DFT results

Compound; Space group; System; observed; Functional; Remark; Result
Ge5Si7; Cm; neutral Ge monovacancy (V_Ge) (site 2 of 5), 36-atom cell; -; TPSS; -; theoretical energy gap between occupied and unoccupied states 0.000 eV
AlGa4As5; I-4; -; -; DFT-PBEsol; -; bulk elastic modulus 71 GPa
HgCdSSe; P3m1; -; -; DFT (LDA); doubtful: it includes the strain energy of another functional's geometry; formation energy from the elements -0.40 eV atom⁻¹
Pt4Ir(001) surface; I4/m; 7.9 Å film; -; DFT-PBE; -; surface energy 1.98 J m⁻²
sphalerite-type CdSe; -; Cu-on-Cd substitution (Cu_Cd), 1 in 16; -; DFT (r2SCAN); doubtful; total spin magnetic moment of the cell 1 μ_B
CrAgS2; R3m; neutral S monovacancy (V_S) (6-fold site), 28-atom cell; -; DFT-PBEsol; -; "total spin magnetic moment of the cell 21 μ_B; largest local spin magnetic moment μ_spin 2.902 μ_B"
Pb2SeTe; P4mm; -; PbSe0.5Te0.5 (alloy, Fm-3m): band gap = 0.3 eV (300 K, optical gap); DFT (LDA); -; theoretical minimum vertical band gap 0.461 eV
W4S3Se5; P3m1; Cl-on-Se substitution (Cl_Se) (site 3 of 5), 1 in 15; -; r²SCAN+D3(BJ); doubtful; "total spin magnetic moment of the cell 0.250 μ_B; largest local spin magnetic moment μ_spin 0.060 μ_B"
pyrite-type SiP2; Pa-3; C substituting for P, 1 in 16; -; DFT-PBEsol; -; "lattice constant a 5.631 Å; avg. dopant–NN distance (4 neighbors) 2.001 Å; volume change per atom -3.214 %"
NiZrSi2(100) surface; Pmn21; 3.9 Å film; -; DFT-PBEsol; -; "mean nearest-neighbour distance 2.405 Å; vertical distance between the film's topmost and bottommost nuclei 2.283 Å; shortest interatomic distance 2.283 Å"
Ag3CuRu4; R-3m; -; -; PET-OMAD-S (machine-learned potential); -; V/N 14.3 Å^3/atom
α-HGaO2; Pnma; Pb-on-Ga substitution (Pb_Ga), 25% Pb; -; DFT-PBEsol; -; "lattice constant a 10.29 Å; lattice parameter b 3.093 Å; unit-cell parameter c 4.592 Å; avg. dopant–NN distance (6 neighbors) 2.313 Å; volume change per atom 12.18 %"